DFT results

| Compound | Symmetry | experiment | Theory | Density of states within about 0.2 eV of the Fermi energy [states/eV per atom] | ⟨v$_F$⟩ [10⁵ m/s] | Hill-averaged shear modulus G$_H$ [GPa] | VRH Young's modulus [GPa] | Elastic stiffness c11 [GPa] | Elastic stiffness c12 [GPa] |
|---|---|---|---|---|---|---|---|---|---|
| rocksalt hafnium(III) nitride | Fm$\bar{3}$m, No. 225 | shear modulus 202 GPa (cubic), Young's modulus 420 GPa (ceramic, 298 K, 5% porosity), C11 679 GPa (rock salt), C12 119 GPa (295 K, neutron scattering) | PBE | 0.307 | 10.73 | 164.0 | 409.0 | 586.7 | 111.4 |